Simulation summary

## Ir2Co2NiAl5 [C2/m]
PET-OMat-S (machine-learned potential) results
volume: 12.7 Å³/atom

## Pb4SSe2Te [P2/m]
PET-OMAD-S (machine-learned potential) results
volume: 29.1 Å³/atom

## In₃Sr [Pm-3m]
PBEsol results
volume: 27.1 Å³/atom

## PbTlI₃ [Cmcm]
PET-MAD-S 1.6 (machine-learned potential) results
volume: 42.2 Å³/atom
lab value: volume = 40.81 Å³/atom (diffraction)

## Co₃SmB₂ [P6/mmm], -3.6% uniaxial strain along [0001]
OFR2 results
volume: 10.6 Å³/atom
lab value: unstrained Co3SmB2 (P6/mmm): volume = 11.29 Å³/atom (diffraction)

## LaRuMnSi2 [F222]
MACE-MPA-0 (machine-learned potential) results
volume: 17.9 Å³/atom

## Sc₄GaC₂Pb [P-6m2]
PBEsol results
volume: 17.5 Å³/atom

## Pd₂W₃ [I4/mmm], +2% biaxial strain in the (110) plane
r2SCAN results
volume: 15.4 Å³/atom